DFT results

| Crystal | Symmetry | Case | measured | Functional | Remark | Result |
|---|---|---|---|---|---|---|
| ZrAl3 | Pm-3m | in the unit cell of ZrIr3 | unstrained ZrAl3 (I4/mmm): Young's modulus 200 GPa (295 K, Berkovich nanoindentation) | DFT-PBEsol | - | DOS within ~0.2 eV of E_F 0.406 states/eV per atom; mean magnitude of the group velocity on the Fermi surface 7.540 10⁵ m/s; Voigt–Reuss–Hill shear modulus 100.6 GPa; E_VRH 250.1 GPa; C11 270.3 GPa; C12 108.0 GPa |
| B2 YZn | - | uniaxial [001] strain of +1.5% | - | DFT-r2SCAN | - | DOS within ~0.2 eV of E_F 0.912 states/eV per atom; mean magnitude of the group velocity on the Fermi surface 3.740 10⁵ m/s; ħω_p (directional average) 4.435 eV; free-carrier plasma energy in the ab plane 4.399 eV; unscreened plasma frequency along c 4.508 eV; orientation-averaged ρλ product 11.63 10⁻¹⁶ Ω m² |
| Y2C | R-3m | under biaxial strain of +4.5% in the (0001) plane, other dimensions fixed | - | DFT-r2SCAN | - | DOS within ~0.2 eV of E_F 0.822 states/eV per atom; mean magnitude of the group velocity on the Fermi surface 1.913 10⁵ m/s; ħω_p (directional average) 1.714 eV; free-carrier plasma energy in the ab plane 1.987 eV; unscreened plasma frequency along c 0.956 eV; orientation-averaged ρλ product 29.53 10⁻¹⁶ Ω m² |
| YAuSn | P63mc | on the lattice of YAuGe | - | DFT-PBE | - | DOS within ~0.2 eV of E_F 0.155 states/eV per atom |
| NiAs-type IrSn | - | under biaxial strain of -1.6% in the (0001) plane | - | optB88-vdW | - | DOS within ~0.2 eV of E_F 0.408 states/eV per atom; mean magnitude of the group velocity on the Fermi surface 7.701 10⁵ m/s; energy difference ΔE with respect to the unstrained lattice 6.455 meV per atom; average in-plane stress (tensile positive) -3.334 GPa |
| VPd2 | Immm | on the lattice of TaPd2 | - | DFT-PBEsol | - | DOS within ~0.2 eV of E_F 0.990 states/eV per atom; mean magnitude of the group velocity on the Fermi surface 3.330 10⁵ m/s |
| TiB2 | P6/mmm | in the unit cell of ZrB2 | - | DFT-PBEsol | - | DOS within ~0.2 eV of E_F 0.155 states/eV per atom; mean magnitude of the group velocity on the Fermi surface 4.400 10⁵ m/s |
| C15 HfW2 | - | uniaxial [111] strain of -0.5% | - | DFT-PBEsol | - | DOS within ~0.2 eV of E_F 0.433 states/eV per atom; ħω_p (directional average) 4.761 eV; free-carrier plasma energy in the ab plane 4.755 eV; unscreened plasma frequency along c 4.772 eV; orientation-averaged ρλ product 14.56 10⁻¹⁶ Ω m²; product of resistivity and electron mean free path in the ab plane 14.62 10⁻¹⁶ Ω m² |
| NbCu2Ir | P4/mmm | in the unit cell of NbRu2Ir | - | DFT (LDA) | - | DOS within ~0.2 eV of E_F 0.961 states/eV per atom; mean magnitude of the group velocity on the Fermi surface 3.284 10⁵ m/s |
| PtAl5 | P4/mmm | in the unit cell of NiAl5 | - | WC | - | DOS within ~0.2 eV of E_F 0.361 states/eV per atom |
| Pb2ZnTe3 | P-3m1 | - | - | DFT-PBEsol | - | DOS within ~0.2 eV of E_F 0.088 states/eV per atom; Voigt–Reuss–Hill shear modulus 15.22 GPa; E_VRH 41.40 GPa; C11 63.55 GPa; C12 40.95 GPa; C13 40.63 GPa |
| Nb2Zr2CN | P4mm | - | - | RPBE | - | DOS within ~0.2 eV of E_F 0.676 states/eV per atom |
| ZrRuPtSi2 | I-4m2 | - | - | LAK | - | DOS within ~0.2 eV of E_F 0.341 states/eV per atom |
| cubic Laves phase YAl2 | - | - | - | WC | - | DOS within ~0.2 eV of E_F 0.595 states/eV per atom |
| ZrB2 | P6/mmm | in the unit cell of TiB2 | - | DFT-PBE | - | DOS within ~0.2 eV of E_F 0.095 states/eV per atom |
| B1 ZrN | - | - | ZrN (Fm-3m): plasma energy 7.35 eV (film, 295 K, Drude-Lorentz fit to published optical spectra) | DFT-PBE | - | DOS within ~0.2 eV of E_F 0.327 states/eV per atom; mean magnitude of the group velocity on the Fermi surface 10.32 10⁵ m/s; ħω_p (directional average) 8.905 eV; orientation-averaged ρλ product 6.542 10⁻¹⁶ Ω m² |
| hcp La | - | - | - | DFT-r2SCAN | - | DOS within ~0.2 eV of E_F 1.784 states/eV per atom; ħω_p (directional average) 4.933 eV; free-carrier plasma energy in the ab plane 4.633 eV; unscreened plasma frequency along c 5.484 eV; orientation-averaged ρλ product 9.327 10⁻¹⁶ Ω m²; product of resistivity and electron mean free path in the ab plane 11.18 10⁻¹⁶ Ω m² |
| NiPd | I41/amd | - | - | DFT-PBEsol | - | DOS within ~0.2 eV of E_F 1.565 states/eV per atom; mean magnitude of the group velocity on the Fermi surface 2.550 10⁵ m/s; DOS spin polarization near E_F -78.68 %; maximum site-projected spin moment 0.805 μ_B |
| body-centered cubic Nb | - | uniaxial [110] strain of -3%, laterally clamped | unstrained Nb (Im-3m): plasma energy 7.91 eV (from infrared Drude fit, optical), product of resistivity and mean free path 3.7 10⁻¹⁶ Ω m² (the empirical constant of Goodman and Kuhn) | DFT-r2SCAN | - | DOS within ~0.2 eV of E_F 1.402 states/eV per atom; mean magnitude of the group velocity on the Fermi surface 5.987 10⁵ m/s; ħω_p (directional average) 9.572 eV; orientation-averaged ρλ product 3.830 10⁻¹⁶ Ω m²; energy difference ΔE with respect to the unstrained lattice 11.34 meV per atom; σ (uniaxial, tension positive) -6.817 GPa |
| sudburyite (PdSb) | P63/mmc | +1% biaxial strain in the (0001) plane | - | PBE+rVV10L | - | DOS within ~0.2 eV of E_F 0.477 states/eV per atom; mean magnitude of the group velocity on the Fermi surface 7.817 10⁵ m/s; energy difference ΔE with respect to the unstrained lattice 2.210 meV per atom; average in-plane stress (tensile positive) 1.566 GPa |
| δ-WC | - | P = 2.5 GPa | - | DFT-PBEsol | - | DOS within ~0.2 eV of E_F 0.146 states/eV per atom; ħω_p (directional average) 3.341 eV; free-carrier plasma energy in the ab plane 3.378 eV; unscreened plasma frequency along c 3.265 eV; orientation-averaged ρλ product 24.59 10⁻¹⁶ Ω m²; product of resistivity and electron mean free path in the ab plane 23.30 10⁻¹⁶ Ω m² |
| NiB | Cmcm | under biaxial strain of -0.8% in the (100) plane | - | DFT-PBEsol | - | DOS within ~0.2 eV of E_F 0.285 states/eV per atom; mean magnitude of the group velocity on the Fermi surface 4.463 10⁵ m/s; ħω_p (directional average) 4.854 eV; orientation-averaged ρλ product 11.18 10⁻¹⁶ Ω m²; energy difference ΔE with respect to the unstrained lattice 1.197 meV per atom; average in-plane stress (tensile positive) -3.276 GPa |
| Ta3Al | P63/mmc | - | - | DFT-PBE | - | DOS within ~0.2 eV of E_F 1.338 states/eV per atom |
| TiRhCoAl | P4mm | - | - | DFT-PBEsol | - | DOS within ~0.2 eV of E_F 0.629 states/eV per atom; mean magnitude of the group velocity on the Fermi surface 2.685 10⁵ m/s; Voigt–Reuss–Hill shear modulus 73.52 GPa; E_VRH 196.7 GPa; C11 255.4 GPa; C12 190.9 GPa |
| LiPt | P-6m2 | - | - | rSCAN | doubtful | DOS within ~0.2 eV of E_F 0.284 states/eV per atom |
| YP | Fm-3m | - | - | BLYP | - | DOS within ~0.2 eV of E_F 0.087 states/eV per atom |
| rock-salt ScS | Fm-3m | - | - | DFT-r2SCAN | - | DOS within ~0.2 eV of E_F 0.518 states/eV per atom; mean magnitude of the group velocity on the Fermi surface 7.482 10⁵ m/s |
| β-LiAl | Fd-3m | uniaxial [111] strain of +3%, laterally clamped | - | DFT-PBEsol | - | DOS within ~0.2 eV of E_F 0.182 states/eV per atom; mean magnitude of the group velocity on the Fermi surface 5.751 10⁵ m/s; ħω_p (directional average) 3.150 eV; unscreened plasma frequency along c 3.613 eV; orientation-averaged ρλ product 33.51 10⁻¹⁶ Ω m²; product of resistivity and electron mean free path in the ab plane 41.57 10⁻¹⁶ Ω m² |
| Mo | Im-3m | uniaxial [111] strain of +1% | Mo (Im-3m): product of resistivity and mean free path 6.2 10⁻¹⁶ Ω m² (film, 295 K, by Fuchs' model, Fuchs-Sondheimer fit of resistivity against thickness); unstrained Mo (Im-3m): plasma energy 7.2 eV (295 K, Drude fit), plasma energy 7.46 eV (by Drude fit to optical constants), plasma energy 7.5 eV | DFT-r2SCAN | - | DOS within ~0.2 eV of E_F 0.564 states/eV per atom; mean magnitude of the group velocity on the Fermi surface 8.401 10⁵ m/s; ħω_p (directional average) 8.641 eV; free-carrier plasma energy in the ab plane 8.629 eV; unscreened plasma frequency along c 8.664 eV; orientation-averaged ρλ product 6.262 10⁻¹⁶ Ω m² |
| Nb3ZrN4 | P-6m2 | - | - | optB88-vdW | - | DOS within ~0.2 eV of E_F 0.230 states/eV per atom |
| RhCuAg2 | P4/mmm | - | - | DFT (LDA) | - | DOS within ~0.2 eV of E_F 0.883 states/eV per atom; mean magnitude of the group velocity on the Fermi surface 3.627 10⁵ m/s; DOS spin polarization near E_F -16.74 %; maximum site-projected spin moment 0.247 μ_B |
| C15 LuAl2 | - | - | - | DFT (LDA) | - | DOS within ~0.2 eV of E_F 0.597 states/eV per atom |